Calculated properties

[PBEsol] ferroelectric LiNbO3 (R3c), +4.5% shear strain between [0001] and [11-20]: energy difference ΔE with respect to the unstrained lattice = 4.065 meV/atom, shear stress component = 2.810 GPa
[MACE-MPA-0 (machine-learned potential)] V3WC4 (#123): Voigt–Reuss–Hill shear modulus = 166.6 GPa, Hill-averaged Young's modulus = 430.1 GPa, elastic tensor component C11 = 574.3 GPa, elastic tensor component C12 = 299.6 GPa, elastic tensor component C13 = 169.6 GPa, elastic tensor component C33 = 662.8 GPa
[PBEsol] PbZn3Se2Te2 (#25): ΔHf = -0.39 eV/atom
[PBEsol] GeTi3O8 (#10): calculated band gap = 1.57 eV
[r²SCAN] AuAlTi2O6 (#123) (remark: doubtful: the average over energy may be far from the value at the Fermi level itself, and can even change the other way): electronic DOS in a window of about ±0.2 eV centered on the Fermi energy = 0.180 states/eV per atom
[r²SCAN] AlB2-type plutonium diboride (#191), under uniaxial strain of +1% in the [0001] direction (remark: not the ground state): cell volume per atom = 11.9 Å^3/atom [observed: unstrained PuB2 (P6/mmm): volume 11.57 Å³/atom (diffraction)]
[GW (G0W0@HSE06)] C4H12Br4FeAs (#216), under 3 GPa pressure: calculated band gap = 4.58 eV
[PBEsol] Mg2ZnSnSe4 (#25) (remark: without LO-TO splitting): top zone-centre optical mode = 248 cm⁻¹
[r²SCAN] Ag2Al2S3Te (#5): average electron effective mass = 0.23 mₑ
[r2SCAN+D3(BJ)] Hf2S2SeTe (Cm), at 1 GPa: a-axis lattice constant = 13.74 Å, b-axis lattice constant = 3.720 Å, cell parameter along the c axis = 6.415 Å, crystallographic density Dx = 7.053 g/cm³, nearest-neighbor distance averaged over all atoms = 2.599 Å, minimum distance from Te to its nearest neighbors = 2.863 Å
[PET-MAD-S 1.6 (machine-learned potential)] Na2MgBr2Cl2 (#139): ΔHf = -1.92 eV/atom
[SCAN] Ir3Ni2Cu (#156): calculated band gap = 0.00 eV
[LDA (VWN)] Hf3Br2Cl4 (#156): calculated band gap = 0.45 eV
[LDA] ScNi (#221): electronic DOS in a window of about ±0.2 eV centered on the Fermi energy = 0.684 states/eV per atom, average vF = 5.758 10⁵ m/s
[r2SCAN0] FeTeCl7 (#1), under 2 GPa pressure: magnetization M = 0.56 μ_B/atom
[r²SCAN] Nb2Ti3V4 (#164), (0001)-plane biaxial strain: -1%: strain perpendicular to the (0001) plane = 1.242 %